{"compound": "rhombohedral SnPbTe2", "space_group": "R-3m", "method": "PBEsol", "remark": "without LO-TO splitting", "highest optical phonon frequency at Γ [cm-1]": 110, "experimental value": "Pb0.5Sn0.5Te (alloy, cubic rocksalt, Fm-3m): highest zone-centre phonon = 41.13 cm⁻¹ (300 K, inelastic neutron scattering)"}
{"compound": "TaRhCo2", "space_group": "P4/mmm", "method": "PBEsol", "remark": "without LO-TO splitting", "highest optical phonon frequency at Γ [cm-1]": 258}
{"compound": "defect chalcopyrite HgAl2Se4", "system": "+3% biaxial strain in the (110) plane, other dimensions held", "method": "PBEsol", "remark": "without LO-TO splitting", "highest optical phonon frequency at Γ [cm-1]": 355}
{"compound": "trigonal Ge2Sc2Te5", "space_group": "P-3m1", "method": "rVV10", "remark": "without LO-TO splitting", "highest optical phonon frequency at Γ [cm-1]": 227}